Computed values

BCT-zinc oxide; r2SCAN meta-GGA; field gradient Vzz (Zn): 4.62 ×10²¹ V/m²; field gradient's asymmetry (Zn): 0.18; quadrupole coupling size (Zn): 13.6 MHz; highest NQR line (Zn): 4.06 MHz; field gradient Vzz (O): -1.35 ×10²¹ V/m²; field gradient's asymmetry (O): 0.64 [observed: ZnO (P63mc): quadrupole coupling 2.406 MHz (for Zn, for ⁶⁷Zn, at 296 K, by nuclear magnetic resonance, on a single crystal)]
BiSb (R3m); r²SCAN+rVV10; field gradient Vzz (Bi): -5.17 ×10²¹ V/m²; field gradient's asymmetry (Bi): 0.00; quadrupole coupling size (Bi): 52.8 MHz; highest NQR line (Bi): 8.80 MHz; field gradient Vzz (Sb): -5.91 ×10²¹ V/m²; field gradient's asymmetry (Sb): 0.00